{"formula": "trigonal dilithium hexafluorozirconate", "xc": "LAK", "length of lattice vector a [angstrom]": 4.938, "lattice parameter c [angstrom]": 4.650, "observed": "a = 4.98, c = 4.66 Å"}
{"formula": "CePO4", "sg": "P21/c", "xc": "SCAN", "length of lattice vector a [angstrom]": 6.454, "lattice parameter b [angstrom]": 7.031, "lattice parameter c [angstrom]": 8.183, "β angle [degrees]": 126.10, "observed": "b = 7.016 Å (diffraction, on the paper's own axes)"}
{"formula": "CdCs₂Se₈Sn₃", "sg": "P2₁2₁2₁, #19", "xc": "vdW-DF3-opt2", "length of lattice vector a [angstrom]": 7.950, "lattice parameter b [angstrom]": 12.535, "lattice parameter c [angstrom]": 18.524, "observed": "a = 7.934, b = 12.734, c = 18.539 Å (293 K, diffraction, on the paper's own axes)"}
{"formula": "gamma titanium monoaluminide", "xc": "r²SCAN+rVV10", "length of lattice vector a [angstrom]": 2.805, "lattice parameter c [angstrom]": 4.065, "observed": "TiAl (tetragonal P4/mmm): a = 2.831, c = 4.067 Å (phase in multiphase Ta-doped Ti-Al alloy, XRD Rietveld refinement)"}
{"formula": "L12 Pd₃Sn", "sg": "Pm-3m, #221", "xc": "vdW-DF2", "length of lattice vector a [angstrom]": 4.188, "observed": "a = 3.978 Å (ordered Cu3Au type)"}
{"formula": "NiAs-type PbPt", "xc": "PBE0", "length of lattice vector a [angstrom]": 4.307, "lattice parameter c [angstrom]": 5.495, "observed": "a = 4.25, c = 5.46 Å (NiAs type (B8))"}
{"formula": "pyrochlore Y2Ti2O7", "sg": "Fd-3m", "xc": "DFT (r2SCAN)", "length of lattice vector a [angstrom]": 10.098, "observed": "a = 10.09 Å (pyrochlore, X-ray diffraction)"}
{"formula": "V", "sg": "Im-3m", "xc": "r²SCAN+rVV10", "length of lattice vector a [angstrom]": 2.975, "observed": "a = 3.03 Å (bcc)"}
{"formula": "orthorhombic lanthanum gallium oxide", "sg": "Pnma, #62", "xc": "r²SCAN+D4", "length of lattice vector a [angstrom]": 5.485, "lattice parameter b [angstrom]": 7.760, "lattice parameter c [angstrom]": 5.511, "observed": "a = 3.875 Å (perovskite, on the paper's own axes)"}
{"formula": "AgTi₂", "sg": "I4/mmm, #139", "xc": "r²SCAN+D3", "length of lattice vector a [angstrom]": 2.913, "lattice parameter c [angstrom]": 11.811, "observed": "a = 2.95 Å (MoSi2 type (C11b))"}
{"formula": "AuCdCsS₂", "sg": "Cmme, #67", "xc": "revPBE", "length of lattice vector a [angstrom]": 7.049, "lattice parameter b [angstrom]": 14.561, "lattice parameter c [angstrom]": 6.315, "observed": "a = 6.583, b = 14.055, c = 6.037 Å (diffraction, on the paper's own axes)"}
{"formula": "half-Heusler zirconium nickel stannide", "sg": "F-43m, #216", "xc": "BLYP", "length of lattice vector a [angstrom]": 6.239, "observed": "a = 6.113 Å (high-resolution synchrotron powder diffraction)"}
{"formula": "goslarite (ZnSO₄·7H₂O)", "xc": "vdW-DF-cx", "length of lattice vector a [angstrom]": 6.690, "lattice parameter b [angstrom]": 11.839, "lattice parameter c [angstrom]": 12.021}
{"formula": "Ga₄GePb₄S₁₂", "sg": "P-42₁c, #114", "xc": "revPBE", "length of lattice vector a [angstrom]": 13.162, "lattice parameter c [angstrom]": 6.494, "observed": "a = 12.673, c = 6.128 Å (tetragonal)"}
{"formula": "orthorhombic germanium monoselenide", "xc": "DFT (r2SCAN)", "length of lattice vector a [angstrom]": 11.187, "lattice parameter c [angstrom]": 4.683, "observed": "a = 10.818, b = 3.833, c = 4.388 Å (powder XRD, on the paper's own axes)"}
{"formula": "Bi₄Pb₇Se₁₃", "sg": "C2/m, #12", "xc": "revTPSS", "length of lattice vector a [angstrom]": 14.104, "lattice parameter b [angstrom]": 4.234, "lattice parameter c [angstrom]": 23.725, "β angle [degrees]": 96.73, "observed": "a = 13.991, b = 4.262, c = 23.432 Å (300 K, on the paper's own axes)"}
{"formula": "Ba₃ClInS₄", "sg": "I4/mcm, #140", "xc": "r²SCAN+rVV10", "length of lattice vector a [angstrom]": 8.335, "lattice parameter c [angstrom]": 14.435, "observed": "a = 8.361, c = 14.381 Å (296 K, diffraction)"}
{"formula": "BaO₁₂Sm₂Ti₄", "sg": "Pm, #6", "xc": "r²SCAN+D3", "length of lattice vector a [angstrom]": 12.154, "lattice parameter b [angstrom]": 7.599, "lattice parameter c [angstrom]": 22.363, "β angle [degrees]": 90.37}
{"formula": "wadeite-type potassium tetrasilicate", "xc": "vdW-DF-cx", "length of lattice vector a [angstrom]": 6.621, "lattice parameter c [angstrom]": 9.586, "observed": "a = 6.612, c = 9.51 Å (diffraction)"}
{"formula": "Ni4B3", "sg": "Pnma", "xc": "PBE+D3", "length of lattice vector a [angstrom]": 11.838, "lattice parameter b [angstrom]": 2.972, "lattice parameter c [angstrom]": 6.512, "observed": "a = 11.954, b = 2.982, c = 6.568 Å (diffraction, on the paper's own axes)"}
{"formula": "B1 lead sulphide", "xc": "DFT (LDA)", "length of lattice vector a [angstrom]": 5.843, "observed": "a = 5.94 Å (cubic)"}
{"formula": "BaV2O5(SeO3)", "sg": "Pnma", "xc": "optB88-vdW", "length of lattice vector a [angstrom]": 13.919, "lattice parameter b [angstrom]": 5.412, "lattice parameter c [angstrom]": 9.004, "observed": "a = 13.929, b = 5.379, c = 8.985 Å (296 K, diffraction, on the paper's own axes)"}
{"formula": "B11 ZrAg", "sg": "P4/nmm", "xc": "optB86b-vdW", "length of lattice vector a [angstrom]": 3.468, "lattice parameter c [angstrom]": 6.568, "observed": "a = 3.47 Å (TiCu type (B11))"}
{"formula": "LuAu2", "sg": "I4/mmm", "xc": "SCAN", "length of lattice vector a [angstrom]": 3.623, "lattice parameter c [angstrom]": 8.814, "observed": "a = 3.623, c = 8.875 Å (MoSi2 type)"}